Computed values

| compound | space group | case | method | remark | result | measured |
|---|---|---|---|---|---|---|
| Mg₂RhAl₃ | P6₃/mmc | neutral point defect Al_{Rh}, 36-atom cell | DFT (r2SCAN) | - | electronic density of states near the Fermi level (within about 0.4 eV) 0.315 states/eV per atom | - |
| chromium tetraboride (CrB₄) | Pnnm | - | DFT (r2SCAN) | - | a 4.705 angstrom; b 5.445 angstrom; lattice constant c 2.845 angstrom; density 4.338 g/cm3; average nearest-neighbor distance 1.787 angstrom; separation of the closest pair of atoms 1.724 angstrom | a = 4.747, b = 5.48, c = 2.868 Å (single crystal, single-crystal X-ray diffraction, on the paper's own axes), density 4.25 g/cm³ (orthorhombic) |
| scheelite-type barium tungsten oxide | I4₁/a | point defect Cs_{Ba}, 1 in 4 | TASK | - | total spin magnetic moment of the cell 1 μ_B; maximum spin magnetic moment on a single atom 0.124 μ_B | - |
| V₃WO₈ | Immm | - | DFT (r2SCAN) | doubtful: the cell and its end members may not have kept one structure | VO₂–WO₂ mixing energy (P42/mnm endmembers as reference) -95.07 meV atom⁻¹ | - |
| Ca2La2Ir | P2/m | Rh substituting for Ir, 1 in 6 | DFT (r2SCAN) | - | a 5.605 angstrom; b 5.606 angstrom; lattice constant c 5.890 angstrom; average of the 6 shortest interatomic distances from the doping site 2.855 angstrom; relative change in mean atomic volume -0.081 % | - |
| Sc₄Mo₄B₃C₃ | P-1 | - | OFR2 | doubtful: it includes the strain energy of another functional's geometry | ΔE_f -0.41 eV per atom | - |
| Sc₅Au₄In | P4/mmm | neutral point defect Sc_{In}, 40-atom cell, from the pure elements | DFT (PBEsol) | - | formation enthalpy 1.00 eV | - |
| SrRhCoSi2 | I-4m2 | neutral Rh-on-Co antisite, 25-atom cell, from the pure elements | AM05 | doubtful: it includes the strain energy of another functional's geometry | formation enthalpy -1.07 eV | - |
| La₅SnTe₄ | I4/m | - | MACE-MPA-0 (machine-learned potential) | - | elastic constant C44 11.67 GPa; Hill-averaged Poisson ratio 0.298; polycrystalline longitudinal elastic wave velocity v_l 3.605 km/s; shear sound speed (polycrystalline) 1.933 km/s; Debye temperature derived from elastic moduli 197.5 K | - |
| Ca₃MgN | Pm-3m | point defect Pb_{Mg}, 1 in 8 | DFT (PBEsol) | - | electronic density of states near the Fermi level (within about 0.4 eV) 0.666 states/eV per atom | - |
| SnGe | Cm | neutral point defect Liᵢ, 36-atom cell | r2SCAN+SOC | - | electronic density of states near the Fermi level (within about 0.4 eV) 0.137 states/eV per atom | - |
| GaAl₃N₂Sb₂ | Cmm2 | point defect S_{Sb}, 1 in 8 | PET-MAD-S 1.6 (machine-learned potential) | - | ΔE_sub -1.22 eV | - |
| Li₂HOCl | P4mm | neutral point defect V_{H}, 40-atom cell | B3PW91 | - | computed max. energy gap near E_F 3.723 eV; computed energy separation between the highest filled and lowest empty states 3.623 eV; total spin magnetic moment of the cell 1 μ_B; maximum spin magnetic moment on a single atom 0.729 μ_B | - |
| TaAsO₅(1 0 0) | P4/n | 13.3 Å film | DFT (PBEsol) | - | ionization potential (IP) 7.88 eV | - |
| LaPtPdIn(11-20) | P-6m2 | 4.6 Å film | optB88-vdW | doubtful: it includes the strain energy of another functional's geometry | surface energy per unit area 1.13 J m⁻² | - |
| ZrInSn₂(1 1 0) | P4/mmm | 5.5 Å film | DFT (PBEsol) | doubtful | electronic density of states near the Fermi level (within about 0.2 eV) 0.822 states/eV per atom | - |